Simulation summary

r2SCAN+SOC predicts that PdCuIn4 (I422, no. 97) (remark: doubtful: it includes the strain energy of another functional's geometry) has an energy of formation of -0.24 eV per atom.
optB88-vdW gives V2Fe3Pt3 (C222, no. 21) (remark: doubtful: it includes the strain energy of another functional's geometry) an energy of formation of -0.33 eV per atom.
WC gives Mg4SiGeSe8 (F-43m) (remark: doubtful: it includes the strain energy of another functional's geometry) an energy of formation of -0.76 eV per atom.
SG4 gives Y4SiGeS2 (I-4m2) (remark: doubtful: it includes the strain energy of another functional's geometry) an energy of formation of -1.50 eV per atom.
DFT-r2SCAN predicts that TiMnS4 (P2/m, no. 10) (remark: doubtful: it includes the strain energy of another functional's geometry) has an energy of formation of -1.14 eV per atom.
DFT-HSE06 predicts that La3NOS2 (C2/m, no. 12) has an energy of formation of -2.54 eV per atom.
r2SCAN+rVV10 predicts that NaTl2CrCl6 (P-3m1, no. 164) (remark: doubtful: it includes the strain energy of another functional's geometry) has an energy of formation of -1.55 eV per atom.
DFT-PBEsol gives Ti3Co2Au3 (P-62m, no. 189) an energy of formation of -0.47 eV per atom.
BEEF-vdW gives ScSbSe2S (Pm, no. 6) an energy of formation of -1.02 eV per atom.
BEEF-vdW gives U2Ni2In (P4/mbm, no. 127) (remark: doubtful: it includes the strain energy of another functional's geometry) an energy of formation of -0.07 eV per atom.
DFT (LDA) gives InGeTe2 (R-3m, no. 166) (remark: doubtful: it includes the strain energy of another functional's geometry) an energy of formation of -0.18 eV per atom.
r2SCAN+SOC gives HfTe (P-6m2, no. 187) (remark: doubtful: it includes the strain energy of another functional's geometry) an energy of formation of -0.75 eV per atom.
DFT-PBEsol gives K2CaBr4 (C2/m, no. 12) an energy of formation of -2.01 eV per atom.
N12 gives PtAuSn4 (P4/mmm, no. 123) (remark: doubtful: it includes the strain energy of another functional's geometry) an energy of formation of -0.31 eV per atom.
r2SCAN+D3(BJ) gives InAl2B2As5 (R3m, no. 160) an energy of formation of -0.07 eV per atom.
DFT-PBEsol predicts that ordered Si0.25Ge0.75O2 (Cc, no. 9) has an energy of formation of -1.94 eV per atom.
SevenNet-0 (machine-learned potential) gives La2AgCu (Pmn21, no. 31) (remark: doubtful: it relaxed to a cell whose proportions differ from the given one's by over 8%) an energy of formation of -0.21 eV per atom.
DFT-r2SCAN predicts that ordered Mg0.6Zn0.3Hg0.1S0.2Te0.8 (Cm, no. 8) has an energy of formation of -0.84 eV per atom.
r2SCAN+rVV10 gives a sheet of Hf2VS6 (R-3) (1 layer) (remark: doubtful: it includes the strain energy of another functional's geometry) an energy of formation of -1.50 eV per atom.
MACE-MPA-0 (machine-learned potential) gives Ba3SrTaNbO9 (P3m1, no. 156) an energy of formation of -3.06 eV per atom.
rSCAN predicts that Al4CO4 (aluminum tetraoxycarbide) (Cmc21, no. 36) (remark: doubtful: it includes the strain energy of another functional's geometry) has an energy of formation of -2.60 eV per atom. Measurements on it find a formation enthalpy of -2303 kJ/mol, or -2.652 eV/atom (powder, 298.15 K, vapour pressure measurements).
DFT-r2SCAN gives Ti8Nb (I4/mmm, no. 139) an energy of formation of 0.08 eV per atom.
DFT-r2SCAN gives HfW3N2 (P4mm, no. 99) an energy of formation of -0.65 eV per atom.
DFT-r2SCAN gives MgCd3Pt6Si2 (R3m) an energy of formation of -0.61 eV per atom.
MACE-MPA-0 (machine-learned potential) predicts that Ti3IrCo2 (P4/mmm, no. 123) (remark: doubtful: it relaxed to a cell whose proportions differ from the given one's by over 8%) has an energy of formation of -0.54 eV per atom.
DFT-r2SCAN gives ordered CdPbP1.5Sb0.5 (C2, no. 5) an energy of formation of 0.03 eV per atom.
DFT (LDA) gives NbCo2Ni2Ag (Imm2, no. 44) (remark: doubtful) an energy of formation of -0.12 eV per atom.
PET-OMat-S (machine-learned potential) predicts that Au2In2SnBi (R3m) has an energy of formation of -0.16 eV per atom.
DFT-PBEsol predicts that LiCd2GaTe4 (I-42m) has an energy of formation of -0.48 eV per atom.
PET-OMat-S (machine-learned potential) predicts that FeCoHfSi2 (I-4m2, no. 119) has an energy of formation of -0.69 eV per atom.
DFT-HSE06 gives ordered Sc2Te1.5Se1.5 (C2, no. 5) an energy of formation of -1.64 eV per atom.
DFT-r2SCAN predicts that K5HBr4 (I4/mmm, no. 139) has an energy of formation of -1.70 eV per atom.